{"formula": "CdZnBe2S4", "sg": "Pc, monoclinic", "case": "on the lattice of Be2ZnCdSe4", "xc": "r2SCAN", "remark": "without LO-TO splitting", "ω_max(Γ) [cm⁻¹]": 465}
{"formula": "monoclinic wolframite-type CuWO4", "sg": "P2/c", "case": "+2% biaxial strain in the (010) plane", "lab value": "unstrained CuWO4 (P-1): density = 7.5 g/cm³ (298 K)", "xc": "HSE06", "remark": "not the ground state", "unit cell dimension a [Å]": 4.827, "volumetric mass density [g/cm^3]": 7.655}
{"formula": "Cr3N", "sg": "P6322, hexagonal", "case": "-4.5% biaxial strain in the (0001) plane, other dimensions held", "xc": "r2SCAN+rVV10", "calculated E_gap [eV]": 0.00}
{"formula": "AlCo2Mn", "sg": "Fm-3m, cubic", "case": "+1.6% biaxial strain in the (001) plane, other dimensions held", "xc": "HSE06", "remark": "doubtful", "strain-induced change in total energy [meV atom⁻¹]": 3.058, "average in-plane stress (σ_xx + σ_yy)/2 (tensile > 0) [GPa]": 3.069}
{"formula": "YNaS2", "sg": "I41/amd, tetragonal", "lab value": "YNaS2 (R-3m): volume = 22.49 Å³/atom (302 K, diffraction)", "xc": "PET-OMat-S (machine-learned potential)", "average volume per atom [Å³/atom]": 22.5}
{"formula": "MgRbP", "sg": "P4/nmm, tetragonal", "xc": "SCAN+rVV10", "calculated minimum direct energy gap [eV]": 2.182}
{"formula": "SrBaCs2AsSb", "sg": "Pmm2, orthorhombic", "xc": "r2SCAN", "ω_max(Γ) of the simulation cell [cm⁻¹]": 136.0, "mixing enthalpy with respect to P4mm Cs2Sr2AsSb and P4mm Cs2Ba2AsSb [meV atom⁻¹]": 10.54}
{"formula": "Zn4MgSe2Te3", "sg": "R3m, rhombohedral", "xc": "PBEsol", "remark": "without LO-TO splitting", "ω_max(Γ) [cm⁻¹]": 275}
{"formula": "NiPd5Ag2", "sg": "P2/m", "case": "on the lattice of Pd5PtAg2", "xc": "optB86b-vdW+SOC", "average DOS within approximately ±0.2 eV of the Fermi level [states/eV per atom]": 1.309, "maximum local spin moment [Bohr magnetons]": 0.915, "magnitude of the largest atomic orbital magnetic moment [Bohr magnetons]": 0.126}
{"formula": "K3NaSe2", "sg": "P-4m2", "xc": "PBEsol", "remark": "without LO-TO splitting", "ω_max(Γ) [cm⁻¹]": 168}
{"formula": "Sc2NiSb", "sg": "Amm2", "xc": "HSE06", "average volume per atom [Å³/atom]": 20.0}
{"formula": "NiZnP", "sg": "I4/mmm, tetragonal", "xc": "PET-OMat-S (machine-learned potential)", "remark": "without LO-TO splitting", "ω_max(Γ) [cm⁻¹]": 374}
{"formula": "NbZrLaO6", "sg": "P312, trigonal", "xc": "HSE06+BSE", "remark": "doubtful", "electron–hole binding energy of the lowest direct excitonic state [eV]": 1.082, "E_X (lowest bright state) [eV]": 4.432, "real part of the complex refractive index at 589 nm with excitonic effects": 2.146}
{"formula": "AlTe", "sg": "R-3m, rhombohedral", "case": "started as R-3m", "xc": "RPA@r2SCAN", "heat of formation [eV per atom]": -0.56}
{"formula": "Ca2Si", "sg": "Fm-3m", "xc": "PBEsol", "mean κ_lat (T = 300 K) [W/(m K)]": 7.703, "average lattice thermal conductivity of the isotopically pure crystal at room temperature [W/(m K)]": 7.856}
{"formula": "GaAlNAs", "sg": "Cc", "xc": "PET-OMat-S (machine-learned potential)", "heat of formation [eV per atom]": -0.50}
{"formula": "Cd2GeSiBi4", "sg": "I-4, tetragonal", "xc": "r2SCAN", "remark": "without LO-TO splitting", "ω_max(Γ) [cm⁻¹]": 288}
{"formula": "Na3InCl6", "sg": "R-3", "xc": "PET-OMAD-S (machine-learned potential)", "Voigt–Reuss–Hill shear modulus [GPa]": 9.87, "VRH-averaged elastic modulus E [GPa]": 25.71, "elastic tensor component C11 [GPa]": 32.72, "elastic tensor component C12 [GPa]": 15.16, "elastic tensor component C13 [GPa]": 15.86, "elastic tensor component C33 [GPa]": 37.01}
{"formula": "Cs2KAgF6", "sg": "Fm-3m", "xc": "MACE-MPA-0 (machine-learned potential)", "lowest zone-centre optic mode frequency (negative when imaginary) [cm⁻¹]": 46.07}
{"formula": "ZrLaNO2", "sg": "I212121, orthorhombic", "xc": "PBEsol", "⟨ε_∞⟩": 6.668, "n_avg (long-wavelength limit, mean over directions)": 2.582}
{"formula": "RhNb3", "sg": "Pm-3n, cubic", "case": "+0.75% biaxial strain in the (001) plane", "lab value": "unstrained RhNb3 (Pm-3n): volume = 16.73 Å³/atom (diffraction)", "xc": "r2SCAN", "average volume per atom [Å³/atom]": 17.2}
{"formula": "BiSbAlS4Br", "sg": "Cm", "case": "-2.4% biaxial strain in the (001) plane, other dimensions held", "xc": "r2SCAN+D3(BJ)", "remark": "without LO-TO splitting", "ω_max(Γ) [cm⁻¹]": 360}
{"formula": "Sr2Mg4BiSb3", "sg": "Amm2", "xc": "PBEsol", "ω_max(Γ) of the simulation cell [cm⁻¹]": 298.6}
{"formula": "Na2Li3InO4", "sg": "C2", "xc": "r2SCAN+D3(BJ)-ATM", "⟨ε_∞⟩": 3.286, "n_avg (long-wavelength limit, mean over directions)": 1.813}
{"formula": "Rb2LiIrBr6", "sg": "P-3m1", "case": "+1.2% biaxial strain in the (11-20) plane", "xc": "PET-OMat-S (machine-learned potential)", "strain-induced change in total energy [meV atom⁻¹]": 0.538, "average in-plane stress (σ_xx + σ_yy)/2 (tensile > 0) [GPa]": 0.213}
{"formula": "rutile GeO2", "sg": "P42/mnm, tetragonal", "case": "+2% uniaxial strain along [110]", "lab value": "unstrained GeO2 (P42/mnm): electronic permittivity = 4.4 (along c); unstrained GeO2 (tetragonal, rutile, P42/mnm): refractive index = 2.05", "xc": "LDA", "lowest zone-centre optic mode frequency (negative when imaginary) [cm⁻¹]": 155.7, "⟨ε_∞⟩": 4.358, "n_avg (long-wavelength limit, mean over directions)": 2.088}
{"formula": "Ni2IrRu3", "sg": "P3m1, trigonal", "xc": "HSE06", "lowest zone-centre optic mode frequency (negative when imaginary) [cm⁻¹]": 77.80}
{"formula": "VMo3Cu4Al4", "sg": "I4mm", "xc": "r2SCAN", "heat of formation [eV per atom]": -0.19}
{"formula": "PtFe2Mn", "sg": "I4/mmm, tetragonal", "xc": "HSE06", "remark": "not the ground state", "magnetization M [Bohr magnetons per atom]": 2.68}
{"formula": "HgCdSeTe", "sg": "Pm, monoclinic", "case": "+0.8% uniaxial strain along [001]", "xc": "r2SCAN", "average volume per atom [Å³/atom]": 32.3}
{"formula": "Mg2NiSi", "sg": "P63/mmc", "xc": "r2SCAN+rVV10", "heat of formation [eV per atom]": -0.27}
{"formula": "chalcopyrite MgSiP2", "sg": "I-42d", "lab value": "volume = 20.65 Å³/atom (diffraction)", "xc": "PBEsol", "average volume per atom [Å³/atom]": 20.7}